{"formula": "monoclinic ordered Ga0.5Al0.5P", "sg": "Cm", "xc": "MACE-MPA-0 (machine-learned potential)", "volume [Å³/atom]": 20.9}
{"formula": "simple cubic bismuth", "sg": "Pm-3m", "xc": "PBE", "volume [Å³/atom]": 35.2, "measured": "Bi (R-3m): volume 34.99 Å³/atom (4 K, diffraction)"}
{"formula": "tetragonal ordered Zr0.75Ti0.25N", "sg": "P4/mmm", "case": "-0.75% biaxial strain parallel to (001)", "xc": "PET-MAD-S 1.6 (machine-learned potential)", "volume [Å³/atom]": 11.5}
{"formula": "rhombohedral AgAsBrNi", "sg": "R3m", "case": "at a pressure of 4.5 GPa", "xc": "PW91", "volume [Å³/atom]": 19.1}
{"formula": "rhombohedral Pd3Au3Ge2 (palladium gold germanide)", "sg": "R-3m", "case": "at a pressure of 4 GPa", "xc": "MACE-MPA-0 (machine-learned potential)", "volume [Å³/atom]": 16.4}
{"formula": "cubic ordered AlSb0.75P0.25", "sg": "P-43m", "case": "-2% biaxial strain parallel to (001)", "xc": "PET-OMat-S+D3(BJ) (machine-learned potential)", "volume [Å³/atom]": 26.1}
{"formula": "tetragonal ordered Ba0.5Sr0.5TiO3", "sg": "P4mm", "xc": "r²SCAN", "volume [Å³/atom]": 12.4}
{"formula": "Ta", "sg": "Fm-3m", "xc": "PBEsol", "volume [Å³/atom]": 18.2, "measured": "Ta (P-421m): volume 18.41 Å³/atom (diffraction)"}
{"formula": "trigonal ordered AlAs0.25Sb0.75", "sg": "P3m1", "xc": "PBE", "volume [Å³/atom]": 28.5}
{"formula": "trigonal AsCd2Cl", "sg": "P3m1", "case": "uniaxial strain ∥ [0001]: -1%", "xc": "PBEsol", "volume [Å³/atom]": 28.6}
{"formula": "Ba2Pb", "sg": "Pnma", "xc": "PET-OMAD-S (machine-learned potential)", "volume [Å³/atom]": 42.9}
{"formula": "hexagonal Ni-Pd compound Ni3Pd", "sg": "P-6m2", "xc": "EAM (force field)", "volume [Å³/atom]": 12.1}